Computed values

Task: estimate the HSE06 result for ilmenite-type MgMnO3.
Answer: cell volume per atom 9.6 Å³/atom

Task: estimate the r²SCAN result for tetragonal Hf2ZnGe3Se (P4/nmm).
Answer: formation energy per atom -0.65 eV per atom

Q: What does the study of adsorption in HSE06 (starting from r²SCAN's structures) give for the (131) surface of SrCa3Cd2O6 (C2/m) (remark: at this coverage)?
A: The hydrogen adsorption energy calculated with the HSE06 hybrid functional is 0.22 eV.

Task: estimate the r²SCAN result for rhombohedral Ti9O2N8 (R-3m).
Answer: formation energy per atom -2.13 eV per atom

Task: estimate the HSE06 result for cubic Gd2Sn2O7 (Fd-3m).
Answer: calculated E_gap 4.53 eV
Measurements on it find a band gap of 4.9 eV (experimental value quoted from Pei et al.).

Q: What does r²SCAN+rVV10 give for monoclinic RbScTe2O8 (P2/c)?
A: The mass density is 5.19 g/cc, the energy above the lowest-energy combination of other phases is 80 meV per atom and the cohesive energy per atom is 4.52 eV per atom.

Q: What does DD-RSH-CAM with spin-orbit coupling give for orthorhombic WF6?
A: The calculated Eg^dir − Eg (DD-RSH-CAM) is 0.00 eV.

Task: estimate the r²SCAN+rVV10 result for orthorhombic Mg4TeSe3 (Pmn21).
Answer: calculated E_gap 2.33 eV

Task: estimate the r²SCAN result for orthorhombic ScTi2V3Ga3C3 (Cmc21).
Answer: mass density 5.72 g/cc, energy above the lowest-energy combination of other phases 51 meV per atom, cohesive energy per atom 5.57 eV per atom and electronic density of states at the Fermi level N(EF) 0.43 per eV per atom

Q: What does r²SCAN give for layered perovskite NaLaTiO4?
A: The compression modulus is 123 GPa.

Task: estimate the r²SCAN+rVV10 result for beta-Si3N4 (P63/m).
Answer: cell volume per atom 10.4 Å³/atom
Experiment gives it a volume of 10.39 Å³/atom (200 K, diffraction).

Task: estimate the r²SCAN+rVV10 result for monoclinic Ta7Se2S (C2/m).
Answer: energy above the lowest-energy combination of other phases 50 meV per atom and electronic density of states at the Fermi level N(EF) 0.40 per eV per atom